DFT-r2SCAN run on monoclinic La2Ni4InPb [No. 10], m/n superlattice, m = 2, n = 2 finished: atomic volume = 20 A^3/atom
DFT-PBEsol run on tetragonal LaPtCuZn2 [No. 129] finished: atomic volume = 18 A^3/atom
DFT-HSE06 run on CaLaCu2Si2Ge2 [Amm2], 1 + 1 superlattice finished: atomic volume = 19 A^3/atom
PET-OMat-S+D3(BJ) (machine-learned potential) run on monoclinic Rb2Al2AsP [No. 13], m/n superlattice, m = 2, n = 2 finished: atomic volume = 26 A^3/atom
DFT-HSE06 run on Cr3Ge [P63/mmc] finished: atomic volume = 12 A^3/atom
PET-MAD-S 1.6 (machine-learned potential) run on hexagonal Ba2PtCuSb2 [No. 187] finished: atomic volume = 30 A^3/atom
DFT-PBEsol run on MnFeCo2Ge2 [P21/c], 2 + 2 superlattice finished: atomic volume = 12 A^3/atom
SevenNet-l3i5 (machine-learned potential) run on tetragonal Pt2Ni [No. 139] finished: atomic volume = 14 A^3/atom
HISS run on tetragonal CaPd2SnSi [No. 107] (remark: doubtful: it relaxed to a cell whose proportions differ from the given one's by over 8%) finished: atomic volume = 20 A^3/atom
DFT-PBEsol run on InAu2Sb [Amm2] finished: atomic volume = 21 A^3/atom
DFT-r2SCAN run on Ta5V5Cu2 [Pmmm], 1 + 1 superlattice finished: atomic volume = 15 A^3/atom
PET-MAD-S 1.6 (machine-learned potential) run on Ba2PtCuBiSb [P3m1], 2 + 2 superlattice finished: atomic volume = 30 A^3/atom
MACE-MPA-0 (machine-learned potential) run on Ca2Pd4SnGeSi2 [P4mm], 2 + 2 superlattice finished: atomic volume = 19 A^3/atom
DFT-HSE06 run on SbInO3 [R3c] (remark: doubtful) finished: atomic volume = 16 A^3/atom
MACE-MPA-0 (machine-learned potential) run on rhombohedral CuGeAsS [No. 160] finished: atomic volume = 21 A^3/atom
MACE-MPA-0 (machine-learned potential) run on hexagonal close-packed yttrium finished: atomic volume = 32 A^3/atom [experimental value: volume = 33.18 Å³/atom (diffraction)]
DFT-r2SCAN run on trigonal Cs2MoI3Br3 [No. 156], m/n superlattice, m = 1, n = 1 finished: atomic volume = 40 A^3/atom
DFT-PBEsol run on orthorhombic LaAgO3 [No. 40] finished: atomic volume = 15 A^3/atom
PET-OMat-S (machine-learned potential) run on hexagonal SrNiCuSi [No. 186] finished: atomic volume = 19 A^3/atom
DFT-PBEsol run on tetragonal MoNi3Pd4 [No. 115] finished: atomic volume = 13 A^3/atom
DFT-PBEsol run on Mn2N [Pnnm] finished: atomic volume = 9 A^3/atom
CHGNet 0.3.0 (machine-learned potential) run on orthorhombic Sn2MoWO8 [No. 44], m/n superlattice, m = 1, n = 1 finished: atomic volume = 13 A^3/atom
DFT-r2SCAN run on 2H-ScCuO2 finished: atomic volume = 13 A^3/atom [experimental value: volume = 12.78 Å³/atom (11 K, diffraction)]
SevenNet-l3i5 (machine-learned potential) run on rhombohedral Mg2ZrTiO6 [No. 146], m/n superlattice, m = 1, n = 1 finished: atomic volume = 11 A^3/atom
DFT-r2SCAN run on trigonal Ru3AsP [No. 164], m/n superlattice, m = 2, n = 2 finished: atomic volume = 15 A^3/atom
DFT-r2SCAN run on Cs2CeI5Br [Cm] finished: atomic volume = 47 A^3/atom
DFT-HSE06 run on tetragonal CoCu3 [No. 139] finished: atomic volume = 12 A^3/atom
DFT-r2SCAN run on orthorhombic VNi3 [No. 59] finished: atomic volume = 11 A^3/atom [experimental value: VNi3 (I4/mmm): volume = 11.31 Å³/atom (diffraction)]
DFT-r2SCAN run on rhombohedral Ti3Ag3Pt2 [No. 166], m/n superlattice, m = 1, n = 1 finished: atomic volume = 16 A^3/atom
DFT-r2SCAN run on orthorhombic LaYMnRh2 [No. 47], m/n superlattice, m = 1, n = 1 finished: atomic volume = 21 A^3/atom
rev-vdW-DF2 run on monoclinic GaBiS [No. 12] finished: atomic volume = 27 A^3/atom
MACE-MPA-0 (machine-learned potential) run on tetragonal SrGa3Al [No. 107] finished: atomic volume = 22 A^3/atom